Simulation summary

Q: What does r²SCAN+rVV10 give for HgSb4Se7 (space group P-3m1)?
A: The volume is 26.5 Å³/atom.

Q: What does r²SCAN+U give for LuMnF7 (space group P21/m)?
A: The volume is 13.2 Å³/atom.

Experimentally, Th3Co3Sb4 (I-43d) has a volume of 21.93 Å³/atom (diffraction).
Task: estimate the r²SCAN result for Th3Co3Sb4 (space group I-43d).
Answer: volume 22.4 Å³/atom

Q: What does r²SCAN give for Ag7Zn2In2 (space group Imm2)?
A: The volume is 18.1 Å³/atom.

Task: estimate the r²SCAN result for Nb2CoPt9 (space group P4/mmm).
Answer: volume 15.3 Å³/atom

Task: estimate the r²SCAN result for Cu7P12S9Br7 (space group P63mc).
Answer: volume 22.8 Å³/atom

Q: What does r²SCAN give for YRhSb (space group Pnma)?
A: The volume is 21.2 Å³/atom.

Experimentally, Ba2TbSbO6 (Fm-3m) has a volume of 15.09 Å³/atom (diffraction).
Task: estimate the r²SCAN result for Ba2TbSbO6 (space group Fm-3m).
Answer: volume 15.1 Å³/atom

Q: What does r²SCAN give for Pd5CuAu6 (space group Cmmm)?
A: The volume is 16.0 Å³/atom.

Q: What does r²SCAN+rVV10 give for Cs2ZnI2Br2 (space group Ama2)?
A: The volume is 42.4 Å³/atom.

Task: estimate the r²SCAN result for Y6GaAl2 (space group Immm).
Answer: volume 27.6 Å³/atom

Q: What does r²SCAN give for NiAgAu4 (space group P4/mmm)?
A: The volume is 16.3 Å³/atom.